Simulation summary

1. Cs2LiTaTe4 in Fddd: HSE06 calculated min. direct gap 2.08 eV
2. zinc-blende BP in F-43m: r²SCAN lattice thermal conductivity along the a axis at 300 K from the Boltzmann transport equation with r2SCAN 470.27 W m-1 K-1, lattice thermal cond. κ_latt ∥ b (T = 300 K, r2SCAN, Boltzmann eq.) 470.27 W m-1 K-1, c-axis phonon thermal conductivity κ_ph at T = 300 K (Boltzmann transport equation, r²SCAN meta-GGA) 470.27 W m-1 K-1, Λ_50 at 300 K (phonon BTE, r2SCAN) 631.1 nm, lattice contribution to the thermal conductivity at 300 K (directional average, single isotope per element, r2SCAN + BTE) 523.76 W m-1 K-1, 4ph scattering rate Γ_4ph normalised by the total rate for heat-carrying modes at 300 K (BTE with r2SCAN force constants) 2.0 % [lab value: thermal conductivity = 490 W/(m K) (295 K, time-domain thermoreflectance), thermal conductivity = 4.6 W/(cm K) (zincblende)]
3. cubic SrCu2Ga in #225: r²SCAN density ρ 6.27 g/cm^3, energy relative to the most stable decomposition products 372 meV/atom, cohesive energy (E_coh) 3.01 eV/atom, total density of states (TDOS) at E_F 0.61 per eV per atom
4. tetragonal Al2GeTe in #122: r²SCAN ΔH_f -0.27 eV/atom
5. rhombohedral aluminum sulfide in #167: HSE06 calculated E_gap 3.37 eV [lab value: Al2S3 (P61): band gap = 4.1 eV]
6. monoclinic Ba5YO6 in #12, (10-1) surface: r2SCAN+rVV10 vacuum work function 2.61 eV
7. RhSbTe in P213, (210) surface: r²SCAN surface energy γ 1.10 J/m^2
8. monoclinic GaAl2N3 in #8: a fit to the RPA's screening (on r2SCAN's bands) screening parameter 1.40 Å⁻¹
9. HfMoSi in Pnma: the bands' velocities (r2SCAN, with PBEsol's spin-orbit correction) Drude plasma frequency from r2SCAN, SOC-corrected where applicable 2.86 eV
10. YSc2S4 in Cmcm, (131) surface: r²SCAN surface energy γ 0.77 J/m^2
11. orthorhombic Al2HfO5 in #63: r²SCAN K_0 178 GPa
12. cubic Gd3ScO6 in #206: r²SCAN ΔH_f -3.72 eV/atom
13. inverse spinel magnesium orthostannate in #74, temperature: 300: HSE06 κ_L,c (300 K, BTE, HSE06) 19.72 W m-1 K-1
14. orthorhombic PdSe2 in Pbca: r2SCAN+rVV10 ΔH_f -0.31 eV/atom
15. CaCu2O3 in Cmmm: r2SCAN+U calculated E_gap 1.56 eV
16. tetragonal Pt5Au4 in #139: r²SCAN V/N 16.2 Å^3/atom
17. chalcopyrite silver gallium telluride: Boltzmann equation in r2SCAN+rVV10 proportion of κ_L due to wave-like phonon tunnelling at 300 K (Boltzmann equation, r2SCAN) 5.84 %, κ_ph anisotropy ratio (max/min, 300 K, r2SCAN-BTE) 1.05, smallest principal value of the lattice thermal conductivity tensor at 300 K from the Boltzmann transport equation with r²SCAN 1.50 W m-1 K-1, mean ratio of phonon line width to phonon frequency at 300 K (DFT-BTE, r2SCAN) 3.32 %, average κ_L at 300 K (BTE, r2SCAN) 1.55 W m-1 K-1, average κ_lat (r2SCAN+vdW, 300 K, grain size 20 nm) 0.675 W m-1 K-1 [lab value: thermal conductivity = 1 W/(m K) (chalcopyrite, 300 K)]
18. CuTa2Te4 in Pm: r2SCAN, from the optical spectrum ħω_p (Drude) 2.25 eV
19. orthorhombic SrZn2O3 in #36: PBEsol, quasi-harmonic to first order CTE ∥ c at 300 K (PBEsol) 17.4 ppm/K
20. tetragonal BaCaZn in #129: r2SCAN+rVV10 density ρ 3.80 g/cm^3, energy relative to the most stable decomposition products 24 meV/atom, cohesive energy (E_coh) 2.17 eV/atom, total density of states (TDOS) at E_F 0.88 per eV per atom
21. two-layer pseudowollastonite (calcium metasilicate): r2SCAN with the gap of HSE06, with independent particles Im(ñ) of the film at 365 nm 0.00, Re(ñ) of the film at 365 nm 1.67
22. tetragonal Rb3MgH5 in #140: DD-r2SCANH with spin-orbit coupling calculated E_gap 5.75 eV
23. Zn2Al2S5 in P21, temperature: 300, bands: hse06, carriers: electrons, doping: 19: perturbation theory (r2SCAN) ε_∞ used in AMSET 4.8
24. tetragonal In2BiSb in #122, (001) surface: r2SCAN+rVV10 surface energy γ 0.57 J/m^2